Computed values

DFT-r2SCAN run on CdH2O2, sheet finished: cell parameter a = 3.521 Å, vertical distance between the top and bottom atoms = 4.137 Å
DFT-PBE run on SnGeSi2O8 (C2), (100) in-plane biaxial strain of +2.4% finished: cell parameter a = 7.215 Å, length of lattice vector b = 7.441 Å, c lattice constant = 7.534 Å, volumetric mass density = 3.083 g/cc, average nearest-neighbour interatomic distance = 1.675 Å, shortest Si–neighbor distance in the first coordination shell = 1.636 Å
DFT-PBE run on magnesium silicon nitride (MgSiN2) (P3m1), (0001) in-plane biaxial strain of +1.5% finished: cell parameter a = 3.155 Å, c lattice constant = 5.272 Å, volumetric mass density = 2.938 g/cc, average nearest-neighbour interatomic distance = 1.804 Å, shortest Si–neighbor distance in the first coordination shell = 1.650 Å, longest Si bond length in the first coordination shell = 1.650 Å [experiment: unstrained MgSiN2 (Pna21): density 3140 kg/m³, or 3.14 g/cm³ (ceramic, 300 K)]
DFT-PBE run on ordered HgS0.5Se0.5 (P3m1), (0001) in-plane biaxial strain of -2.4% finished: cell parameter a = 4.224 Å, c lattice constant = 21.68 Å, volumetric mass density = 7.619 g/cc, average nearest-neighbour interatomic distance = 2.607 Å, shortest Hg–neighbor distance in the first coordination shell = 2.562 Å, longest Hg bond length in the first coordination shell = 2.693 Å
DFT-PBEsol run on ZrTiN2 (R-3m) finished: cell parameter a = 3.106 Å, c lattice constant = 15.14 Å, volumetric mass density = 6.580 g/cc, average nearest-neighbour interatomic distance = 2.170 Å
DFT-PBEsol run on SrPbRu2O6 (I-42m), +0.5% biaxial strain in the (110) plane finished: cell parameter a = 5.500 Å, c lattice constant = 7.973 Å, volumetric mass density = 8.166 g/cc, average nearest-neighbour interatomic distance = 2.091 Å, shortest O–neighbor distance in the first coordination shell = 1.974 Å, longest O bond length in the first coordination shell = 1.994 Å
DFT-PBEsol run on lutetium nickel borocarbide (LuNi2B2C) (I4/mmm), (001) in-plane biaxial strain of +3% finished: cell parameter a = 3.534 Å, c lattice constant = 10.15 Å, volumetric mass density = 8.542 g/cc, average nearest-neighbour interatomic distance = 1.846 Å, shortest Ni–neighbor distance in the first coordination shell = 2.053 Å, longest Ni bond length in the first coordination shell = 2.053 Å [experiment: unstrained LuNi2B2C (I4/mmm): a = 3.464, c = 10.631 Å (diffraction)]
DFT (LDA) run on caesium hexafluorozirconate (Cs2ZrF6) (P-3m1) finished: cell parameter a = 6.204 Å, c lattice constant = 4.767 Å, volumetric mass density = 4.922 g/cc, average nearest-neighbour interatomic distance = 2.215 Å [experiment: a = 6.41, c = 5.01 Å (K2GeF6 type)]